First-principles data

As measured, unstrained RuLaBa2O6 (P-1) has an ordered moment of 1.96 μB (powder, for Ru, neutron diffraction). When RuLaBa2O6 (R-3) (uniaxially strained by -1% along [11-20]) is calculated with r²SCAN (remark: not the ground state), the maximum local spin moment is 1.819 μ_B, the energy relative to the unstrained structure is -0.047 meV atom⁻¹ and the uniaxial normal stress (compression negative) is -0.144 GPa. When Rb$_{2}$MnF$_{5}$Br (I4mm) is calculated with RS-DDH, the maximum local spin moment is 3.003 μ_B. When Sr$_{2}$K$_{2}$NiO$_{2}$S$_{2}$ (I4/mmm) is calculated with PBEsol+U, the maximum local spin moment is 1.776 μ_B. When AgFe$_{2}$IO$_{6}$ (R3) is calculated with r²SCAN, the maximum local spin moment is 3.876 μ_B. When Sr$_{2}$CrNbO$_{6}$ (C2/m) (at 6 GPa) is calculated with r2SCAN+rVV10 (remark: not the ground state), the maximum local spin moment is 2.453 μ_B. When BaLaRuO4 (I4mm) is calculated with HSE06, the maximum local spin moment is 0.681 μ_B. We ran HSE06 on Mg3VO4 (Cmmm) (remark: not the ground state) and found that its maximum local spin moment is 2.405 μ_B. When CrSnO4 (Cmmm) is calculated with r²SCAN (remark: doubtful: the cells may be in different spin or electronic states, so their differences needn't come from the stated change), the maximum local spin moment is 1.971 μ_B. When VZn3 (Fm-3m) is calculated with AM05 (remark: doubtful: differences from other cells or methods may come from unequal k-meshes, smearings or other settings), the maximum local spin moment is 1.987 μ_B. As measured, CuCrO2 (R-3m) at ambient pressure has an ordered moment of 2.8 μB (single crystal, for Cr, 5 K, neutron diffraction). When copper(I) chromite (CuCrO$_{2}$) (Cmcm) (at 1.5 GPa) is calculated with TASK, the maximum local spin moment is 2.999 μ_B. When MnNiO3 (R-3) is measured, the ordered moment is 2.2 μB (for Mn, neutron diffraction). We ran vdW-DF-cx on ilmenite-type MnNiO3 (R-3) and found that its maximum local spin moment is 2.414 μ_B. We ran HISS on MgVO$_{3}$ (Cmcm) (+0.8% biaxial strain in the (100) plane) and found that its maximum local spin moment is 0.785 μ_B, its energy relative to the unstrained structure is 1.603 meV atom⁻¹ and its half-trace of the in-plane stress tensor (compression negative) is 2.321 GPa. We ran r2SCAN+rVV10 on VMoSSe3 (P3m1) and found that its maximum local spin moment is 1.067 μ_B. When Ti4Co3Cu (Pmmm) (+4.5% shear strain between [100] and [010]) is calculated with PBEsol+SOC (remark: doubtful: the result may owe much to the strain of another method's geometry), the maximum local spin moment is 0.634 μ_B. When CoFBr (P2$_{1}$/m) is calculated with r²SCAN, the maximum local spin moment is 2.610 μ_B. We ran r²SCAN on RuCo8 (I4/mmm) and found that its maximum local spin moment is 1.998 μ_B. We ran r²SCAN on Cu$_{2}$MnZrSe$_{4}$ (Fmm2) and found that its maximum local spin moment is 4.376 μ_B. When VGaF6 (R-3) (+2.25% biaxial strain in the (0001) plane) is calculated with PBEsol, the maximum local spin moment is 1.614 μ_B, the energy relative to the unstrained structure is 1.513 meV atom⁻¹ and the half-trace of the in-plane stress tensor (compression negative) is 0.858 GPa. We ran PBEsol+SOC on NiO$_{2}$F$_{2}$ (P$\bar{1}$) (on the lattice of PdO2F2) and found that its maximum local spin moment is 0.000 μ_B. When MnS (α, Fm-3m) is measured, the ordered moment is 5 μB (for Mn, 4.2 K). When manganese monosulfide (MnS) (I$\bar{4}$m2) is calculated with LDA, the maximum local spin moment is 4.148 μ_B. We ran r2SCAN+D3(BJ) on TiVI$_{6}$ (P$\bar{3}$1m) (remark: not the ground state) and found that its maximum local spin moment is 2.486 μ_B. We ran r2SCANh on La$_{6}$IrO$_{12}$ (R$\bar{3}$) (+1.6% uniaxial strain along [0001]) and found that its maximum local spin moment is 1.461 μ_B, its energy relative to the unstrained structure is 1.935 meV atom⁻¹ and its uniaxial normal stress (compression negative) is 2.386 GPa. When TiV$_{2}$MoO$_{6}$ (R3) is calculated with TASK (remark: doubtful), the maximum local spin moment is 2.189 μ_B. Experimentally, MnTe (NiAs type, P63/mmc) has an ordered moment of 5 μB (for Mn). When zinc-blende manganese monotelluride is calculated with MS-PBEl, the maximum local spin moment is 4.489 μ_B.